1. B₂Be₂Ni [No. 127]: DFT-PBE formation energy from the elements -0.07 eV atom⁻¹
2. Na₂(OH)₂·3H₂O [No. 3]: r²SCAN+rVV10 V/N 8.5 Å³/atom
3. Li₂Na₂O₈Si₃ [No. 82]: DFT-r2SCAN V/N 11.5 Å³/atom
4. FeCr2O4 [I41/amd]: r²SCAN+U V/N 10.6 Å³/atom; vs experiment: FeCr2O4 (Fd-3m): volume 10.50 Å³/atom (diffraction)
5. BrCsIK [No. 12]: DFT-PBE V/N 59.0 Å³/atom
6. Au₂ReSc₃ [No. 164]: DFT-r2SCAN density 10.78 g/cm^3, formation energy ΔEcp relative to the most competing phases 155 meV per atom, crystal binding energy relative to isolated atoms 4.96 eV atom⁻¹, D(EF) 0.52 per eV per atom
7. Al₂CrFeO₆ [No. 146]: r²SCAN+U bulk modulus B0 236 GPa
8. SrCdO2 [Cmmm]: DFT-HSE06 V/N 15.0 Å³/atom
9. Nb₃O₆Sr [No. 182], no spin: DFT-r2SCAN V/N 14.1 Å³/atom
10. F₂Fe [No. 12]: DFT-r2SCAN formation energy from the elements -2.33 eV atom⁻¹; vs experiment: F2Fe (P42/mnm): formation enthalpy -711.3 kJ/mol (298 K)
11. AsP₂Si₃ [No. 189]: r²SCAN+rVV10 V/N 23.1 Å³/atom
12. ClCoO₃Sr₂ [No. 59]: DFT-r2SCAN V/N 15.6 Å³/atom; vs experiment: ClCoO3Sr2 (P4/nmm): volume 15.57 Å³/atom (diffraction)
13. PtSiS [P21], S vacancy: the study of a defect (r²SCAN, against HSE06's band edges) E_f(defect) at EF = (EV + EC)/2 for the most favorable chemical potentials 2.34 eV
14. NiO₃Pt [No. 148]: DFT-PBE formation energy from the elements -0.55 eV atom⁻¹
15. Rb3Co2O5 [Cm]: r²SCAN+U (remark: the magnetic order is undecided) maximum local magnetic moment 2.87 Bohr magnetons, spontaneous magnetization 0.05 T, energetic preference for ferromagnetism over the lowest-lying alternative ordering -265 meV per magnetic atom
16. Sr2BN2(N3) [P-6m2]: DFT-HSE06 calculated Eg 3.26 eV